Computed values

W2MoS6 in P3m1, trigonal by r2SCAN+D3(BJ) (remark: without LO-TO splitting) -> maximum zone-center phonon frequency (no LO-TO splitting) 475 cm⁻¹
alpha-lithium aluminate, under an applied pressure of 3 GPa by DFT-PBE -> length of lattice vector a 2.810 Å, c-axis lattice parameter 14.19 Å, mass density 3.384 g/cm3, mean distance to the closest neighbouring atom 1.966 Å, shortest Al–neighbor distance in the first coordination shell 1.920 Å, longest Al–X distance (X = first-shell neighbor) 1.920 Å [measured: LiAlO2 (R-3m) at ambient pressure: a = 2.799, c = 14.18 Å; LiAlO2 (α, R-3m) at ambient pressure: density = 3.41 g/cm³]